First-principles data

formula  symmetry  case  functional  remark  result  expt.
LiAsSe2  C2/m  (110) surface, 16.2 Å film  LDA  -  EA 4.99 eV  -
triclinic Pb3CdSeSTe2  P1  -  LDA  doubtful: it includes the strain energy of another functional's geometry  ΔEf -0.40 eV/atom  -
orthorhombic Si3C2Ge  Imm2  -  PET-OMAD-S (machine-learned potential)  -  K0 152 GPa  -
hexagonal YNi5  P6/mmm  -  vdW-DF-cx  doubtful: it includes the strain energy of another functional's geometry  ΔEf -0.32 eV/atom  formation enthalpy -204 kJ/mol (298 K, aluminium solution calorimetry)
zinc-blende InP  F-43m  (110) surface, 10.4 Å film  HSE06@PBE  -  computed electronic band gap 1.63 eV  bulk InP (zinc blende, F-43m): band gap 1.34 eV (300 K)
monoclinic GeSi5  C2/m  neutral V_Si defect (site 3 of 3), 36-atom cell  PBE  -  computed energy gap between occupied and unoccupied states 0.000 eV  -
hexagonal boron nitride  P-6m2  two-dimensional structure, 4 layers  rev-vdW-DF2  doubtful  CBM effective mass 0.53 m_0  -
clinopyroxene magnesium metagermanate  C2/c  (001) surface plane, 7.6 Å film  PBEsol  -  EA 4.70 eV  -
CrB-type nickel monoboride  -  -  LDA  -  near-Fermi-level density of states (DOS, window half-width ≈ 0.2 eV) 0.299 states/eV per atom; average vF 4.571 10⁵ m/s  -
tetragonal Ti2AuCuSi4  P-4m2  -  r²SCAN+SOC  -  near-Fermi-level density of states (DOS, window half-width ≈ 0.4 eV) 0.424 states/eV per atom  -
trigonal NbTa2O6  P-3m1  -  PBE  -  lattice parameter a 3.627 Å; c-axis length 8.203 Å; mass density 9.789 g/cc; nearest-neighbor distance averaged over all atoms 2.101 Å; minimum distance between any two atoms 2.036 Å  -
BaSrZrTiO6  F-43m  -  PBE+U  doubtful  hole effective mass mh* harmonically averaged over directions 1.236 m_0  -
monoclinic GeSiN2O  P21  (100) surface plane, 14.4 Å film  PBE  -  EA 3.88 eV  -
cubic KInSn  F-43m  neutral V_Sn defect, 24-atom cell, from the pure elements  PBE  -  E_f -0.16 eV  -
monoclinic GaAl3B2As4P2  Cm  -  PBE+D3(BJ)+SOC  doubtful: it includes the strain energy of another functional's geometry  ΔEf -0.20 eV/atom  -
CdI2-type FeBr2  P-3m1  sheet, 1 layer  rev-vdW-DF2  -  work function 5.41 eV  -
orthorhombic Mg3NiC4  Immm  (010) surface plane, 6.5 Å film  PBEsol  -  work function 4.08 eV  -
Ga4Se3S  -  neutral V_S defect in a sheet, 32-atom cell  HSE06@PBE  -  computed largest energy gap near the Fermi level 1.591 eV; computed energy gap between occupied and unoccupied states 1.591 eV  -
LiGaS2  I-42d  -  r2SCAN  -  computed largest energy gap near the Fermi level 3.343 eV; computed energy gap between occupied and unoccupied states 3.343 eV  LiGaS2 (Pna21): band gap 3.93 eV (300 K, optical absorption)
cubic CoFe  Pm-3m  (110) surface plane, 8.0 Å film  LDA  doubtful: it includes the strain energy of another functional's geometry  surface energy γ 3.12 J/m^2  -
TlAg  Pm-3m  -  MACE-MPA-0 (machine-learned potential)  -  K0 36 GPa  -
trigonal Al2NP  P3m1  (11-20) surface plane, 12.2 Å film  PBE  -  surface energy γ 0.13 J/m^2  -
tetragonal Cd2SSe  P4/nmm  -  PBEsol  -  ΔEf -0.51 eV/atom  -
rhombohedral aluminum sulfide  R-3c  neutral V_Al defect, 30-atom cell, S-rich  revPBE  doubtful: it includes the strain energy of another functional's geometry  E_f 3.05 eV  -
rhombohedral BiSbSe3  R3m  two-dimensional structure, 3 layers  PET-OMat-S+D3(BJ) (machine-learned potential)  -  cleavage energy 0.37 J/m^2  -
NiAl2  Immm  -  PBE  -  near-Fermi-level density of states (DOS, window half-width ≈ 0.2 eV) 0.267 states/eV per atom; average vF 7.791 10⁵ m/s  -
cubic AuGa2  Fm-3m  neutral V_Au defect, 24-atom cell  PBEsol  doubtful  near-Fermi-level density of states (DOS, window half-width ≈ 0.4 eV) 0.342 states/eV per atom  -
ZrTiO4  I41/a  -  HSE06  doubtful: it includes the strain energy of another functional's geometry  mixing energy relative to ZrO2 and TiO2 in the P42/nmc structure -67.12 meV/atom  -
B2 IrAl  -  Cd_Al defect, 1 in 16  RPBE  doubtful: it includes the strain energy of another functional's geometry  energy of substitution 2.59 eV  -
AlCu  -  (100)-oriented film, about 11 Å thick, with Sn for the outermost Al  r2SCAN  -  near-Fermi-level density of states (DOS, window half-width ≈ 0.2 eV) 0.258 states/eV per atom  -
trigonal Al4TeSe2S  P3m1  -  HSE06@PBE  -  computed largest energy gap near the Fermi level 1.204 eV; computed energy gap between occupied and unoccupied states 1.204 eV  -
cubic Ni2AuSn  Fm-3m  (110) surface plane, 8.6 Å film  PBEsol  -  nearest-neighbor distance averaged over all atoms 2.592 Å; film thickness measured between the outermost atomic centers 6.976 Å; minimum distance between any two atoms 2.563 Å  -